Calculated properties

padmaite (BiPdSe), neutral Pd-on-Se antisite defect, supercell of 24 atoms by HSE → DOS near EF (about ±0.4 eV) 0.328 states/eV per atom
tetragonal cobalt nickel sulfide (CoNi5S8) (I-4m2, No. 119), neutral S-site vacancy (next to 4 Ni), 28-atom simulation cell, with respect to the elemental phases by DFT-LDA (remark: doubtful: it includes the strain energy of another functional's geometry) → E_form 2.15 eV
Hf3Ge (P1), neutral Hf vacancy (next to 3 Ge and 10 Hf), 32-atom cell, Hf-rich by PET-OMAD-S (machine-learned potential) → E_form 2.61 eV
Sc5ZrRh6 (C2/m), Ag substituting for Rh (next to 6 Sc and 2 Zr), 1 in 18 by GGA-PBEsol → DOS near EF (about ±0.4 eV) 0.565 states/eV per atom
orthorhombic CrAs2 (chromium diarsenide) (Pnn2, No. 34), neutral interstitial O, supercell of 36 atoms by HSE → calculated ε(lowest unoccupied) − ε(highest occupied) 0.000 eV
monoclinic NiBF5 (C2/c, No. 15), O replacing F (site 1 of 3), substituted fraction x = 1/20 by r²SCAN (remark: not the ground state) → ΔE_sub 2.89 eV
tetragonal cesium lithium cadmium telluride (CsLiCdTe2) (I-4m2, No. 119), (100)-oriented surface, thickness t = 11.5 Å by GGA-PBEsol → surface energy γ 0.41 J/m2
TaMo15 (Pm-3m), neutral Mo vacancy (site 1 of 4), 32-atom cell by r²SCAN → DOS near EF (about ±0.4 eV) 0.597 states/eV per atom
K6CuSi2O8 (P-1), S substituting for O (site 3 of 4), 4.17% S by ωB97X (remark: doubtful) → calculated maximum gap around the Fermi energy 8.246 eV, calculated ε(lowest unoccupied) − ε(highest occupied) 8.246 eV, net magnetic moment of the simulation cell (spin only) 1 μ_B, largest single-site spin moment (m_max) 0.657 μ_B
trigonal hafnium rhodium phosphide (HfRhP) (P31m, No. 157) by r²SCAN+SOC → DOS near EF (about ±0.4 eV) 0.429 states/eV per atom
MoSi2-type PdTi2 (I4/mmm, No. 139), Au replacing Pd, substituted fraction x = 1/9 by HSE → ΔE_sub 0.64 eV
In3N2P (P1), S substituting for N (site 2 of 4), 1 in 16 by GGA-PBEsol (remark: doubtful) → ΔE_sub -1.07 eV
δ-Al3Pd2 (P-3m1, No. 164) by r²SCAN → atomic volume 15.9 Å3/atom
α-PbO (P4/nmm) by r²SCAN+D3(BJ) (remark: doubtful) → unit cell dimension c 5.032 Å [experimental value: c = 5.023 Å (300 K, diffraction)]
monoclinic Sc3Cu2Ga9 intermetallic (C2/m, No. 12), Y replacing Sc (next to 2 Cu and 10 Ga), substituted fraction x = 1/6 by HISS → DOS near EF (about ±0.4 eV) 0.272 states/eV per atom
orthorhombic Ta4Ni3 intermetallic (Cmmm, No. 65), neutral Ta-site vacancy (14-fold site), Ni-rich case, periodic cell with 28 atoms by PET-OMat-S (machine-learned potential) → E_form 1.53 eV